Simulation summary

At the r2SCAN level, Ni3Zn5O8 (P3m1) shows a highest spin magnetic moment among all atomic sites of 1.670 μB.
When unstrained FeF2 (P42/mnm) is measured, the ordered moment is 4 μB (for Fe, 23 K). At the PBE level, rutile FeF2 (P42/mnm) (+1.12% shear strain between [110] and [001]) shows a highest spin magnetic moment among all atomic sites of 3.313 μB, a strain energy Es of 0.159 meV/atom and a shear stress of 0.359 GPa.
At the HSE03 level, MnNiP2S6 (C2) shows a highest spin magnetic moment among all atomic sites of 4.421 μB.
According to PBE+U, Gd3Pd6Ni2Ga (P63/mmc) has a highest spin magnetic moment among all atomic sites of 6.950 μB.
According to PBEsol, LiCr3O8 (Pnnm) (-1% [001] uniaxial strain) (remark: not the ground state) has a highest spin magnetic moment among all atomic sites of 2.081 μB, a strain energy Es of 0.571 meV/atom and a uniaxial stress σ (positive in tension) of -1.695 GPa.
According to r2SCAN, Li3Ni4ZnO8 (R-3m) has a highest spin magnetic moment among all atomic sites of 1.300 μB.
According to PBE, BeV2In2 (Cmce) has a highest spin magnetic moment among all atomic sites of 0.000 μB.
At the PBE+U level, LiYFeF6 (Cc) shows a highest spin magnetic moment among all atomic sites of 3.790 μB.
According to SCAN, Sr2ZrMnO6 (P4/mmm) (remark: not the ground state) has a highest spin magnetic moment among all atomic sites of 2.706 μB.
At the r2SCAN level, ordered VSnS3.5Se0.5 (P3m1) shows a highest spin magnetic moment among all atomic sites of 1.262 μB.
According to HSE06, VO2 (Fd-3m) has a highest spin magnetic moment among all atomic sites of 0.973 μB.
When unstrained SrRuO3 (perovskite, Pnma) is measured, the ordered moment is 1.4 μB (for Ru, neutron diffraction). At the HSE03 level, SrRuO3 (Imma) (+1.5% biaxial strain in the (001) plane) shows a highest spin magnetic moment among all atomic sites of 1.177 μB.
According to HSEsol, a sheet of NiSnO2Cl2 (+1.5% uniaxial strain along a shortest lattice vector, other dimensions held) has a highest spin magnetic moment among all atomic sites of 1.664 μB.
According to LDA, Li4Cr3NiO8 (R-3m) (remark: not the ground state) has a highest spin magnetic moment among all atomic sites of 2.516 μB.
According to PBE, VOS (Cmmm) (P = 8 GPa) (remark: doubtful) has a highest spin magnetic moment among all atomic sites of 1.236 μB.
According to PW91, NbZr2TiO8 (P-4m2) has a highest spin magnetic moment among all atomic sites of 0.349 μB.
At the LDA level, CsKCrF6 (F-43m) (on the lattice of CsKMoF6) (remark: doubtful) shows a highest spin magnetic moment among all atomic sites of 1.831 μB.
According to PBE, Ba2SnRuO6 (C2/m) has a highest spin magnetic moment among all atomic sites of 1.374 μB.
According to PBE+U, BaLu2MnF10 (I4/mmm) has a highest spin magnetic moment among all atomic sites of 4.690 μB.
At the r2SCAN level, Ba6VMn3O14 (Amm2) shows a highest spin magnetic moment among all atomic sites of 3.370 μB.
At the PBE level, eta-Mo6Ni6C shows a highest spin magnetic moment among all atomic sites of 0.000 μB.
When HFeO2 (Pnma) is measured, the ordered moment is 3.64 μB (for Fe, at 65 K, by neutron diffraction, on a powder). At the vdW-DF-C09 level, HFeO2 (Cm) shows a highest spin magnetic moment among all atomic sites of 3.625 μB.
According to PBEsol, AgMnF4 (P-43m) has a highest spin magnetic moment among all atomic sites of 3.648 μB.
At the r2SCAN level, NiMn3O7 (R-3) shows a highest spin magnetic moment among all atomic sites of 2.940 μB.